Within MACE-MPA-0 (machine-learned potential), GeSe2 (germanium diselenide) in I-42d (under biaxial strain of -0.5% in the (110) plane) is found to have a volume of 28.7 Å³ per atom.
Cd2Mg3S3Se2 in Imm2 (under biaxial strain of +1.6% in the (010) plane) was studied in r2SCAN, where its longest distance from Cd to its first shell of neighbours equals 2.652 Å and its strain normal to the (010) plane equals -1.452 %.
SrPbSn2O6 in I-42m was studied in DD-r²SCANH, where its calculated band gap equals 3.68 eV.
Within r2SCAN, SrCuO2 in Cmcm (-3.6% axial strain along [001] at fixed cross-section) is found to have a density of states within about 0.2 eV of the Fermi level of 0.168 states/eV per atom, an energy relative to the unstrained cell of 15.66 meV/atom and a uniaxial stress, positive in tension of -9.855 GPa.
Within r2SCAN, Au2GaSn2 in Cmc2_1 is found to have a density of states within about 0.2 eV of the Fermi level of 0.246 states/eV per atom.
Within r2SCAN, FeMnO3 in P21/m (at 8 GPa) is found to have a largest spin moment on one atom of 3.743 μB.
Within GFN1-xTB (tight binding), Cu7Ag in P-6m2 is found to have a volume of 14.6 Å³ per atom.
Within HSE06, W3Pd2 in I4/mmm (under biaxial strain of +1% in the (110) plane) is found to have a density of states within about 0.2 eV of the Fermi level of 0.584 states/eV per atom, an energy relative to the unstrained cell of 1.809 meV/atom and a mean in-plane stress, positive in tension of 1.545 GPa.
MgZrNi4 in F-43m was studied in BEEF-vdW, where its bulk modulus equals 145 GPa.
scheelite-type CaMoO4 in I41/a (+2.25% shear strain between [110] and [001]) was studied in GW (G0W0 from PBE), where its calculated smallest direct gap equals 5.598 eV. Measurements on unstrained CaMoO4 (tetragonal scheelite, I41/a) find a band gap of 4.5 eV (single crystal, optical absorption).
Within r2SCAN, La2AsN in P4/mmm (+2.4% axial strain along [110] at fixed cross-section) is found to have a mean distance to the nearest neighbour of 2.908 Å, a shortest distance from La to its first shell of neighbours of 2.908 Å and a longest distance from La to its first shell of neighbours of 2.978 Å.
Within r²SCAN+rVV10, SrPb2Br6 in R-3m (same cell size and shape as CaPb2Br6) is found to have a mean distance to the nearest neighbour of 3.021 Å and a mean distance from the Sr site to its 6 nearest neighbours of 3.007 Å.
Within LDA, GaBNSb in P3m1 (remark: doubtful: it includes the strain energy of another functional's geometry) is found to have a formation energy of 0.05 eV per atom.
Within WC, Cs2Pb2STe2 in C2/m (remark: doubtful: it includes the strain energy of another functional's geometry) is found to have a formation energy of -0.79 eV per atom.
Within PBEsol, U2Ni2In in P4/mbm (under biaxial strain of +2.4% in the (001) plane) is found to have a lattice constant a of 7.628 Å, a lattice constant c of 3.150 Å, a density of 12.84 g/cm³, a mean distance to the nearest neighbour of 2.766 Å, a shortest distance from U to its first shell of neighbours of 2.705 Å and a longest distance from U to its first shell of neighbours of 2.773 Å. In experiments on unstrained U2Ni2In (P4/mbm), a = 7.374 Å (X-ray diffraction).
Within BEEF-vdW, MgCoMn2B in P4/mmm is found to have a volume of 12.6 Å³ per atom.
Within rSCAN, double perovskite Cs2NaYBr6 is found to have a volume of 36.2 Å³ per atom. As measured, Cs2NaYBr6 (Fm-3m) has a volume of 36.12 Å³/atom (diffraction).
Within HSE06, copper aluminate spinel (+1% axial strain along [001] at fixed cross-section) is found to have a largest spin moment on one atom of 0.773 μB.
Ge3P4 in P-43m was studied in PET-OMat-S (machine-learned potential), where its bulk modulus equals 50 GPa.
Within HSEsol, W5RuNi2 in P-4m2 is found to have a volume of 13.9 Å³ per atom.
Within PBEsol+DMFT, Mn2Fe3Tl4 in P-3m1 (external pressure of 12 GPa) is found to have a largest lasting moment of a d shell in the paramagnet of 3.260 μB and a largest instantaneous moment of a d shell of 3.449 μB.
HfPtVS6 in P312 was studied in r²SCAN+rVV10, where its density of states within about 0.2 eV of the Fermi level equals 0.261 states/eV per atom, its spin polarisation near the Fermi level equals 99.76 % and its largest spin moment on one atom equals 1.244 μB.
Within SCAN, orthorhombic perovskite scandium aluminate (remark: doubtful: it includes the strain energy of another functional's geometry) is found to have a formation energy of -3.67 eV per atom.
Within SOGGA11, FeCoZn in P3m1 is found to have a net magnetic moment of 1.04 μB per atom.